Computed values

compound  space group  system  method  remark  result  observed
ordered In$_{0.5}$Ga$_{0.5}$P  P$\bar{4}$m2, #115  on the lattice of InGaAs2  MACE-MPA-0 (machine-learned potential)  -  elastic stiffness c44 37.09 GPa; ν$_{H}$ 0.206; isotropic aggregate V$_{P}$ 4.561 km/s; polycrystalline transverse sound velocity 2.776 km/s; Debye temperature from elastic wave velocities 305.2 K  -
Mg2Zn2S3Se  P3m1  -  SevenNet-l3i5 (machine-learned potential)  -  Voigt–Reuss–Hill shear modulus 20.45 GPa; Hill-averaged Young's modulus 54.86 GPa; elastic stiffness c11 85.59 GPa; elastic stiffness c12 45.18 GPa; elastic stiffness c13 39.41 GPa; elastic stiffness c33 100.5 GPa  -
In$_{2}$B$_{5}$AlN$_{8}$  P3m1, #156  +2% biaxial strain in the (0001) plane  DFT-PBE  -  (0001) out-of-plane strain -0.679 %  -
Na$_{4}$SrSe$_{2}$F$_{2}$  P4/mmm, #123  on the lattice of Na4SrTe2F2  PBE+D2  -  calculated band gap 1.43 eV  -
In  I4/mmm, #139  -  DFT-PBEsol  -  elastic stiffness c44 7.89 GPa  C44 6.51 GPa (tetragonal, single crystal, 300 K, adiabatic)
InGa2AlO6  Cm  -1.6% biaxial strain in the (001) plane  DFT-PBEsol  -  distance from Al to its farthest first-shell neighbor 1.797 Å; (001) out-of-plane strain 1.075 %  -
NiAl  P$\bar{6}$m2, #187  -  DFT (r2SCAN)  -  DOS within ~0.2 eV of E$_{F}$ 0.358 states/eV per atom; mean magnitude of the group velocity on the Fermi surface 6.519 10⁵ m/s  -
ordered Ga$_{0.8}$Al$_{0.2}$As$_{0.2}$P$_{0.2}$Sb$_{0.6}$  Cm, #8  -1.5% uniaxial strain along [001]  PET-MAD-S 1.6+D3(BJ) (machine-learned potential)  -  E(ε) − E(0) 2.091 meV atom⁻¹; uniaxial stress (+ tensile, − compressive) -1.741 GPa  -
HfZrGe2O8  Pmm2  -  DFT-PBEsol  -  enthalpy of formation -2.30 eV/atom  -
TaVGe$_{2}$  R$\bar{3}$m, #166  -  DFT (LDA)  not the ground state  DOS within ~0.2 eV of E$_{F}$ 0.950 states/eV per atom; mean magnitude of the group velocity on the Fermi surface 2.864 10⁵ m/s; largest on-site spin moment 0.000 Bohr magnetons  -
VNbMo$_{2}$O$_{10}$  P4mm, #99  -  DFT-PBE  -  DOS within ~0.4 eV of E$_{F}$ 0.250 states/eV per atom; DOS spin polarization near E$_{F}$ -10.12 %; largest on-site spin moment 0.545 Bohr magnetons  -
ordered Ta$_{0.25}$Nb$_{0.75}$P  C2, #5  +0.75% uniaxial strain along [100]  hybrid DFT (HSE06)  -  calculated band gap 0.00 eV  -
PbSiAs$_{2}$  R3m, #160  at 4.5 GPa  r2SCAN+D3(BJ)  -  volumetric change -11.84 %  -
Ti3VSi2Ge2  Pmmm  -0.8% biaxial strain in the (001) plane  DFT (r2SCAN)  -  distance from V to its farthest first-shell neighbor 2.882 Å  -
diamond-cubic Si  Fd$\bar{3}$m, #227  at 1.5 GPa  GFN1-xTB (tight binding)  -  average volume per atom 21.6 A^3/atom  Si (Fd-3m) at ambient pressure: volume 20.02 Å³/atom (diffraction)
ordered Mg$_{0.5}$Zn$_{0.5}$O  Cm, #8  at 2 GPa  DFT (r2SCAN)  -  a-axis length 11.65 Å; b-axis length 3.252 Å; c-axis length 5.592 Å; theoretical density 4.335 g cm⁻³; average nearest-neighbour interatomic distance 1.955 Å; shortest center-to-vertex distance in the Mg coordination polyhedron 1.949 Å  -
Cu$_{2}$Co$_{3}$Ni$_{3}$  P4mm, #99  -  DFT-PBEsol  -  average volume per atom 10.6 A^3/atom  -
TiNbSi$_{2}$  Pmm2, #25  -  DFT-PBEsol  -  enthalpy of formation -0.52 eV/atom  -
TiSiO$_{4}$  I4$_{1}$md, #109  -  DFT-PBE  -  theoretical density 4.143 g cm⁻³; average nearest-neighbour interatomic distance 1.803 Å; a-axis length 6.246 Å; c-axis length 5.753 Å; mean distance d$_{avg}$ of the 6 nearest atoms from the Ti site 1.957 Å  -
AgSbPCl  Amm2, #38  -  DFT (LDA)  -  average volume per atom 20.6 A^3/atom  -
Mn$_{2}$Fe$_{2}$Hg$_{9}$  I$\bar{4}$3m, #217  -  DFT-PBE  -  average volume per atom 20.1 A^3/atom  -
GeSb$_{2}$Se$_{2}$Te$_{2}$  Pmm2, #25  -  PET-OMAD-S (machine-learned potential)  -  enthalpy of formation -0.07 eV/atom  -
CrW$_{2}$CN$_{2}$  Amm2, #38  +0.5% uniaxial strain along [100]  DFT-PBEsol  -  a-axis length 2.776 Å; b-axis length 2.826 Å; c-axis length 14.55 Å; theoretical density 13.37 g cm⁻³; average nearest-neighbour interatomic distance 2.127 Å; shortest center-to-vertex distance in the C coordination polyhedron 2.161 Å  -
Co$_{3}$NiSi$_{8}$  R$\bar{3}$m, #166  -  revPBE  -  DOS within ~0.4 eV of E$_{F}$ 0.278 states/eV per atom  -